r2SCAN run on CuPt2ScO6 [#2] (remark: the magnetic order is undecided) finished: saturation magnetization = 0.05 T
r2SCAN run on ZrFe3Co8Al4 [Pm-3m], (211) surface finished: E_surf = 2.6 J m⁻²
r²SCAN+U run on Ni2InGaO5 [#2] finished: saturation magnetization = 0.00 T
r2SCAN run on Ta3CoB4 [#63] finished: ΔE_f = -0.7 eV/atom
r²SCAN+DMFT at 600 K with a fixed double counting run on YCo3Al2 [#191], double counting: fixed, bands: r2scan, kelvin: 600 finished: magnetic-ion character at the poorer band edge in DMFT, set to 0 if gapless or if a wide band determines the gap = 0.00 %
HSE06 run on Rb3UTe4 [#13] finished: calculated smallest direct gap = 1.37 eV
r2SCAN run on Rb2Ti2C9S4 [P-3m1] finished: cell volume per atom = 19 A^3/atom
r2SCAN run on Ca4Mg3H14 [#189] finished: density = 1.79 g/cm³, energy above the convex hull of competing phases = 1 meV atom⁻¹, cohesive energy = 2.70 eV/atom
r2SCAN run on NaRuO3 [#62], (011) face (remark: perhaps lowered by a distortion) finished: E_surf = 1.1 J m⁻²
the RPA on the bulk modulus (on r²SCAN's orbitals) run on MgZn2GaN3 [#160] finished: B_RPA = 156 GPa
r2SCAN run on LuOF [P21/c] finished: ΔE_f = -4.1 eV/atom
classical Monte Carlo in a field (on HSE06's couplings and r²SCAN's moments) run on CuScCr4S8 [#216] finished: peak volumetric MCE entropy change (ΔB = 5 T) = 32 mJ/(cm³ K), ΔS_max magnitude (0–5 T) = 8.7 J/(kg K)
r2SCAN run on KLaAg6Sc3TaO12 [#149] finished: density = 5.98 g/cm³, energy above the convex hull of competing phases = 67 meV atom⁻¹, cohesive energy = 5.37 eV/atom
r2SCAN run on NaLiCuOF2 [#11] finished: calculated smallest direct gap = 1.67 eV
r2SCAN run on RaTi2Sb2 [#139], (001) face finished: vacuum work function = 1.3 eV
r2SCAN run on NdPO4 [P21/c] finished: cell volume per atom = 12 A^3/atom; vs measured: volume 12.14 Å³/atom (diffraction)
HSE06 run on Rb2CrSe2 [#71] finished: ΔE_f = -1.1 eV/atom
r2SCAN run on Zr5B3 [#187] finished: magnetic moment per atom = 0.0 Bohr magnetons per atom
r2SCAN run on SrGe4 [R-3m] finished: bulk modulus = 57 GPa
the RPA on two polymorphs run on defect chalcopyrite ZnGa2S4 [#82] finished: RPA correction to the energy difference E − E_start = 0.0 meV atom⁻¹, energy with respect to the starting phase in the random-phase approximation = 0.0 meV atom⁻¹
r²SCAN+U run on NiWSiO6 [P2] finished: largest site-resolved magnetic moment = 1.71 μ_B, saturation magnetization = 0.00 T, energy by which FM order is favored over the best competing order = -3 meV per magnetic atom
r²SCAN+rVV10 run on CuAu5Se3 [#1] finished: density = 11.44 g/cm³, energy above the convex hull of competing phases = 24 meV atom⁻¹, cohesive energy = 3.54 eV/atom, N(E_F) = 0.29 per eV per atom
r2SCAN run on Fe3Bi [#194], (21-30) face finished: vacuum work function = 4.1 eV
r²SCAN+rVV10 run on BiRuF7 [#58] finished: cell volume per atom = 14 A^3/atom